Simulation summary

Q: What does r2SCAN+rVV10 give for orthorhombic indium sesquiselenide (space group Cmc2_1, No. 36)?
A: The computed E_g (direct) is 1.11 eV.
In the lab, In2Se3 (phase not stated) shows a smallest direct gap of 1.42 eV (direct).

Task: estimate the r2SCAN+rVV10 result for the (001) face of orthorhombic SiO(SO3) (space group Pnma, No. 62).
Answer: surface energy per unit area 0.2 J/m²

Task: estimate the DFT (r2SCAN) result for inverse spinel magnesium indate (space group P4_122, No. 91).
Answer: ΔE_f -2.1 eV per atom

Task: estimate the r2SCAN+rVV10 result for the (210) face of half-Heusler HfCoBi (ISPIN = 1).
Answer: surface energy per unit area 2.1 J/m²

Task: estimate the DFT (r2SCAN) result for monoclinic Cs2InAlSe4 (space group C2/c, No. 15).
Answer: net spin moment 0.0 μB per atom

Task: estimate the r2SCAN+rVV10 result for tetragonal TiSn2O4 (space group P4_2/mbc, No. 135).
Answer: V/N 15 Å³/atom

Q: What does r2SCAN+rVV10 give for Cs3NaAg2Si3Te9 (space group P213)?
A: The ΔE_f is -0.5 eV per atom.

Task: estimate the DFT (PBEsol) result for the (11-20) face of hexagonal vanadium disilicide.
Answer: vacuum work function 4.4 eV
When VSi2 (P6222) is measured, the work function is 3.2 eV (298 K).

Q: What does DFT (r2SCAN) give for hexagonal Zr2S (space group P6_3/mmc, No. 194)?
A: The photon-energy span of the hyperbolic band is 0.00 eV, the chroma in the L*a*b* color space is 10, the color coordinate L* is 76, the color coordinate a* is -4, the color coordinate b* is 9 and the minimum plasma energy over polarizations is 2.55 eV.

Q: What does hybrid DFT (HSE06) give for calcite-type scandium orthoborate (space group R-3c, No. 167) (temperature: 300)?
A: The maximum directional lattice thermal conductivity κ_lat at room temperature (BTE with HSE06 force constants) is 18.81 W/mK, the Tr(κ_L)/3 of the isotope-pure crystal at room temperature from the phonon Boltzmann equation with HSE06 is 18.66 W/mK, the relative contribution of four-phonon processes to the scattering of heat-carrying modes at room temperature, from the Boltzmann transport equation with HSE06 is 4.6 %, the Λ at κ_cum/κ_L = 0.5 (HSE06 phonon BTE, 300 K) is 31.8 nm, the phonon thermal conductivity along a at room temperature from the BTE with HSE06 force constants is 18.81 W/mK and the HSE06 phonon thermal conductivity in the b direction at room temperature from Boltzmann transport theory is 18.81 W/mK.
In the lab, it shows a thermal conductivity of 23 W/(m K) (along c, 300 K, absolute steady-state longitudinal heat flow).

Task: estimate the r2SCAN, harmonic result for orthorhombic Zn3H2I4 (space group Fdd2, No. 43).
Answer: softest optical mode frequency at the Γ point (r2SCAN, negative for an unstable mode) 14 cm-1, highest Γ-point phonon frequency without LO-TO splitting (r2SCAN) 1844 cm-1, r2SCAN frequency of the softest cell-doubling mode (imaginary shown as negative) -2 cm-1, r2SCAN most negative phonon frequency (0 if no imaginary modes) -11 cm-1 and upper limit of the r2SCAN phonon spectrum 1844 cm-1

Q: What does DFT (r2SCAN) give for hexagonal disodium peroxide (space group P-62m, No. 189)?
A: The computed band gap is 2.5 eV.

Task: estimate the Boltzmann equation in PET-MAD, on a structure that the potential relaxed and DFT didn't result for orthorhombic Be3TeSe2 (space group Imm2, No. 44) (temperature: 300, grain: 20).
Answer: average lattice thermal conductivity at room temperature from the Boltzmann transport equation with a machine-learned potential 44.52 W/mK, lattice thermal conductivity along the most conductive direction at room temperature from the Boltzmann transport equation with a machine-learned potential 54.46 W/mK, smallest eigenvalue of κ_lat (ML potential, phonon BTE, T = 300 K) 37.46 W/mK, lattice thermal conductivity anisotropy ratio κ_max/κ_min at room temperature (BTE, machine-learned potential) 1.45, MLIP-BTE average κ_lat at room temperature with no isotope scattering 70.00 W/mK and MLIP-predicted mean relative line width of the phonon modes at room temperature from the Peierls-Boltzmann equation 0.30 %

Task: estimate the DFT (r2SCAN) result for tetragonal Ag2CdSiTe4 (space group I-4, No. 82).
Answer: ΔE_f -0.2 eV per atom

Q: What does DFT (r2SCAN) give for tetragonal Na2BaO (space group I4/mmm, No. 139)?
A: The K_0 is 18 GPa.

Q: What does DFT (r2SCAN) give for cubic CsRbHfMoN4 (space group P2_13, No. 198)?
A: The net spin moment is 0.0 μB per atom.

Task: estimate the DFT (PBEsol) result for cubic ZrNb3N3 (space group Pm-3m, No. 221).
Answer: net spin moment 0.0 μB per atom

Task: estimate the DFT (r2SCAN) result for the (321) face of tetragonal Tl2GaAlTe4 (space group I-42m, No. 121).
Answer: surface energy per unit area 0.2 J/m²

Task: estimate the DFT (r2SCAN) result for tetragonal ZnCoS2 (space group P-4m2, No. 115).
Answer: phonon mean free path at 50% cumulative lattice thermal conductivity at room temperature (BTE, r2SCAN) 320.6 nm and four-phonon contribution to the total scattering rate of heat-carrying phonons at room temperature (BTE, r2SCAN) 19.2 %

Q: What does r2SCAN+rVV10 give for the (100) face of orthorhombic Rb4Pd2PoSe2S (space group Pmma, No. 51)?
A: The surface energy per unit area is 0.4 J/m².

Task: estimate the r2SCAN+rVV10 result for the (11-4) surface of ZnCo2Se4 (space group C2/m) (no spin).
Answer: vacuum work function 5.2 eV

Task: estimate the r2SCAN+rVV10 result for tetragonal InSnBi (space group I4_1md, No. 109).
Answer: D_calc 8.56 g cm⁻³, ΔE vs. competing phases 70 meV per atom, atomization energy per atom 2.84 eV per atom and DOS at the Fermi level 0.42 per eV per atom

Q: What does DFT (r2SCAN) give for orthorhombic YHfN2 (space group Pmmn, No. 59)?
A: The shear modulus μ is 162 GPa and the tensile modulus is 390 GPa.

Task: estimate the DFT (r2SCAN) result for orthorhombic MgRhIn (space group Fdd2, No. 43).
Answer: shear modulus μ 43 GPa and tensile modulus 114 GPa